First-principles data

formula & symmetry & system & lab value & functional & remark & work function [eV] \\
\hline
VTa$_{2}$N$_{3}$ (10-11) & P-62m & 9.6 Å film & - & PBE & - & 3.84 \\
zirconium dodecaboride (ZrB$_{12}$) & Fm-3m & (001) face, 3.7 Å film & - & LDA & - & 6.21 \\
rocksalt niobium carbide (001) & Fm-3m & 11.2 Å film & NbC (Fm-3m): work function 3.8 eV & PBE & - & 3.65 \\
CoMnTaSc (110) & P4mm & 10.8 Å film & - & r2SCAN & doubtful & 4.24 \\
Ti2CN & R-3m & (10-10) surface, 3.5 Å film & - & PBEsol & - & 3.27 \\
V$_{2}$Cl$_{3}$Br$_{3}$ & - & sheet & - & r2SCAN & doubtful: the cells may differ in a second way, such as a distortion that only some of them made, so their differences needn't come from the stated change & 6.24 \\
PtPdAuIn & Pmm2 & (110) surface, 9.5 Å film & - & PBE & - & 4.82 \\
dhcp cobalt (0001) & - & 18.2 Å film & Co (hcp, P63/mmc): work function 5.1 eV ((0001) face, 300 K, photoemission) & LDA & - & 4.99 \\